| Compound | Space group | Case | measured | Method | Remark | Mean atomic volume [Å^3/atom] |
|---|---|---|---|---|---|---|
| Ga2AlPAs2 | P3m1 | +0.75% biaxial strain in the (0001) plane | - | r²SCAN | - | 22.2 |
| SrCaMgSe3 | C2/c | - | - | PET-OMat-S (machine-learned potential) | - | 26.3 |
| monoclinic ordered Zn<sub>0.25</sub>Cd<sub>0.75</sub>S<sub>0.5</sub>Se<sub>0.5</sub> | Cm | - | - | r²SCAN | - | 25.5 |
| rhombohedral AsSeBr | R3m | - | - | HSE06+D3(BJ) | - | 24.7 |
| trigonal CaMg<sub>2</sub>N<sub>2</sub> (calcium magnesium nitride) | P-3m1 | -1.5% uniaxial deformation along [0001] | - | r²SCAN | - | 13.0 |
| monoclinic ScInS<sub>3</sub> | P2<sub>1</sub>/m | -0.75% uniaxial deformation along [010] | - | rVV10 | - | 24.9 |
| Ba3PtN | Pm-3m | - | - | PBEsol | - | 29.6 |
| Co8Al3C | P422 | - | - | PET-OMat-S (machine-learned potential) | - | 11.4 |
| tetragonal Ru<sub>3</sub>ZnSi<sub>2</sub> | P4/mmm | - | - | PBEsol | - | 12.6 |
| orthorhombic MgCuAl | Imma | P = 15 GPa | - | PBEsol | - | 13.6 |
| tetragonal Rb<sub>2</sub>Cd<sub>2</sub>F<sub>4</sub>BrCl | I4mm | P = 0.5 GPa | - | PBEsol | - | 22.9 |
| hexagonal YCuSn | P6<sub>3</sub>mc | - | - | PBEsol | - | 20.8 |
| As2OSeS | P1 | - | - | HSE06 | doubtful: the cells may differ in a second way, such as a distortion that only some of them made, so their differences needn't come from the stated change | 24.1 |
| CaCo2SiSn | I4mm | - | - | HSE06 | - | 17.0 |
| monoclinic SrBi<sub>2</sub>O<sub>4</sub> | C2/m | under biaxial strain of +1.5% in the (100) plane | - | r2SCAN+D3(BJ)-ATM | - | 18.6 |
| orthorhombic AlB<sub>3</sub>N<sub>2</sub>As<sub>2</sub> | Cmm2 | - | - | LDA | - | 10.4 |
| LiSeO3F | C2/m | - | - | r2SCAN+D3(BJ) | - | 13.4 |
| Ba2LaRuO6 (barium lanthanum ruthenium oxide) | R-3 | (0001) biaxial strain, ε = +0.75% | unstrained Ba2LaRuO6 (P-1): volume 15.59 Å³/atom (diffraction) | r²SCAN | not the ground state | 15.8 |
| tetragonal Ta<sub>3</sub>Ni | P4/mmm | - | - | r²SCAN | - | 16.2 |
| cubic Ba<sub>2</sub>RuInO<sub>6</sub> | Fm-3m | - | Ba2RuInO6 (P-3m1): volume 14.34 Å³/atom (diffraction) | SevenNet-0 (machine-learned potential) | not the ground state | 14.4 |
| cubic MgTaNi<sub>2</sub> | Fm-3m | - | - | LDA | - | 13.2 |
| K2NiF4-type C2S | I4/mmm | under biaxial strain of +2% in the (100) plane | unstrained Ca2SiO4 (P21/c): volume 14.02 Å³/atom (298 K, diffraction) | HSE06 | - | 10.9 |
| trigonal La<sub>2</sub>N | P-3m1 | - | - | HSE06 | - | 26.5 |
| orthorhombic ordered Si<sub>0.5</sub>Ge<sub>0.25</sub>Sn<sub>0.25</sub> | Fmm2 | - | - | PBEsol | - | 25.2 |